crystal	space group	case	method	remark	result	lab value
NbHfPb2O6	P4/mmm, tetragonal	-	DFT (PBE)	-	near-Fermi-level density of states (DOS, window half-width ≈ 0.2 eV) 0.386 states/eV per atom	-
PbCa3Se	Pm-3m, cubic	at 1 gigapascals	DFT (PBEsol)	-	length of lattice vector a 5.380 Å; density 4.333 g/cm^3; mean NN distance 2.913 Å; average distance from the Se site to its 6 nearest neighbors 2.690 Å	-
Sb2Se3	Pnma, orthorhombic	ε_[001] = -1.5%, uniaxial	PBE+D3(BJ)	-	computed direct band gap 0.784 eV	unstrained Sb2Se3 (orthorhombic, Pnma): smallest direct gap 1.17 eV (298 K)
SnSi2	Imm2, orthorhombic	constrained to the GeSi2 lattice	DFT (r2SCAN)	-	mean NN distance 2.312 Å; average distance from the Sn site to its 4 nearest neighbors 2.456 Å	-
SbInSe2Te	R3m	-	HSE06@PBE	doubtful: the step to a band edge, which was taken from another method's bands, may not hold here	computed band gap 0.40 eV	-
ZrN	Fm-3m, cubic	constrained to the TiN lattice	DFT (LDA)	-	compression modulus 708 GPa	unstrained ZrN (cubic rocksalt, Fm-3m): bulk modulus 249 GPa
Nb2TaZrN4	P3m1, trigonal	-2.4% isotropic strain within the (0001) plane	DFT (r2SCAN)	-	(0001) out-of-plane strain 1.171 %	-
WSSe	P-6m2	P-6m2 order with 30% unlike pairs	GFN1-xTB (tight binding)	-	computed band gap 1.26 eV	WSSe (P3m1): optical gap 1.84 eV (film, 1 layer, photoluminescence band centre)
W4S5Se3	Cm	Cm order with 25% unlike pairs	PBE+D3(BJ)	-	density 8.552 g/cm^3; mean NN distance 2.439 Å; length of lattice vector a 25.41 Å; cell parameter along the b axis 3.200 Å; c 5.541 Å; lattice angle β of the conventional cell 102.6 deg	-
VLi2O2	C2/m, monoclinic	-	DFT (PBE)	-	maximum local spin moment 2.247 Bohr magnetons	-
Ni5PtSi3	Amm2, orthorhombic	-	DFT (PBE)	-	cell volume per atom 12.1 Å3/atom	-
CuBr	-	sheet, on the lattice of CuI	DFT (LDA)	-	lowest zone-center optical phonon frequency (negative if imaginary) 16.41 cm^-1	-
Mo4SeTe7	Pm, monoclinic	ε_[100] = +1%, uniaxial	optB88-vdW	-	near-Fermi-level density of states (DOS, window half-width ≈ 0.4 eV) 0.381 states/eV per atom	-
NbTaS5	Cm, monoclinic	-	MACE-MPA-0 (machine-learned potential)	-	compression modulus 41 GPa	-
Al3ScN4	Pm-3m, cubic	at 4 gigapascals	DFT (r2SCAN)	-	cell volume per atom 9.0 Å3/atom	-
Cu2Au	P-3m1, trigonal	ε_[0001] = -3%, uniaxial	revPBE	-	cell volume per atom 14.6 Å3/atom	-
GaSb-I	-	(001) biaxial strain, ε_∥ = +2%, ε_⊥ = 0	DFT (r2SCAN)	doubtful: the gap is so narrow that the bands may be crossed or inverted	computed band gap 0.11 eV	unstrained GaSb (F-43m): band gap 0.73 eV (298 K)
HgAuAgSiS4	I-4, tetragonal	-	DFT (LDA)	-	density 6.524 g/cm^3; mean NN distance 2.272 Å; length of lattice vector a 5.524 Å; c 11.04 Å; average distance from the S site to its 4 nearest neighbors 2.401 Å	-
MoSiC2	P3m1	at 8 GPa	DFT (PBEsol)	-	cell volume per atom 11.0 Å3/atom	-
SnReTe4	P3m1, trigonal	-	DFT (LDA)	-	near-Fermi-level density of states (DOS, window half-width ≈ 0.2 eV) 0.871 states/eV per atom	-
Ga5InN6	P3m1	+1% biaxial strain in the (0001) plane, other dimensions held	DFT (r2SCAN)	-	m_e* 0.15 m_e	-
Pt8Ge3Si5	Pm	-	DFT (r2SCAN)	-	computed band gap 0.00 eV	-
wurtzite ZnSe	P63mc	+2.4% biaxial strain in the (10-10) plane	DFT (LDA)	-	computed direct band gap 1.038 eV	unstrained ZnSe (wurtzite, P63mc): band gap 2.79 eV (0 K)
ScGe2SbTe5	P3m1, trigonal	-	GW (G0W0@PBEsol)	-	computed band gap 0.56 eV	-
Ag3In3N2Bi2	P4mm, tetragonal	-	DFT (PBEsol)	-	formation energy from the elements 0.41 eV per atom	-
ScLu4LiS8	F-43m, cubic	constrained to the LiLu4AlS8 lattice	LAK	-	m_e* 0.58 m_e	-
PbIr	P6/mmm, hexagonal	-	DFT (r2SCAN)	-	computed band gap 0.00 eV	-
SrLi4Se2F2	P4/mmm, tetragonal	-	PBE+D3(BJ)	-	density 2.752 g/cm^3; mean NN distance 2.314 Å; length of lattice vector a 4.071 Å; c 11.34 Å; average distance from the Li site to its 2 nearest neighbors 2.094 Å	-
WC-type NbN	-	(0001) biaxial strain, ε_∥ = -2.4%, ε_⊥ = 0	DFT (r2SCAN)	-	near-Fermi-level density of states (DOS, window half-width ≈ 0.2 eV) 0.080 states/eV per atom; energy difference ΔE with respect to the unstrained lattice 33.82 meV/atom; average in-plane stress (tensile positive) -21.93 GPa	-
CuAl2-type RhZr2	-	-0.75% isotropic strain within the (001) plane	DFT (r2SCAN)	-	cell volume per atom 19.7 Å3/atom	-
Sn2In2O7	Fd-3m, cubic	-	rev-vdW-DF2	-	m_e* 0.14 m_e	-
TaSnTiS6	P3m1, trigonal	+1% isotropic strain within the (0001) plane	r²SCAN+D3(BJ)	-	near-Fermi-level density of states (DOS, window half-width ≈ 0.2 eV) 0.297 states/eV per atom; energy difference ΔE with respect to the unstrained lattice 2.277 meV/atom; average in-plane stress (tensile positive) 1.852 GPa	-